DFT results

Compound; Functional; V/N [A^3/atom]; observed
bcc Co; r²SCAN; 11; Co (Fm-3m): volume 11.13 Å³/atom (diffraction)